Computed values

1. gadolinium zirconate pyrochlore: r2SCAN (remark: without LO-TO splitting) highest zone-center phonon frequency 769 cm-1
2. ScGa3O6 (P21/m): r2SCAN bulk modulus 170 GPa
3. Zr$_2$Ge$_2$SbTe (P4/nmm): r2SCAN+rVV10 density 7.32 g/cm³, energy above competing phases -3 meV/atom, cohesive energy 5.04 eV/atom, states at Fermi level 0.21 per eV per atom
4. RbScAl4CSe6 (F-43m), (731) surface: r2SCAN+rVV10 surface energy 0.94 J/m2
5. Zn9Se8Cl2 (P42/nmc): r2SCAN+rVV10 volume 22.6 Å³/atom
6. MgZnBe$_3$Se$_3$S$_2$ (Cmc2$_1$): r2SCAN+rVV10 volume 18.5 Å³/atom
7. CsCl-type PdCu: revTPSS volume 13.0 Å³/atom; vs experimental value: volume = 13.34 Å³/atom (diffraction)
8. ZnAl$_2$SiN$_4$ (I$\bar{4}$2m): r2SCAN formation energy -1.29 eV/atom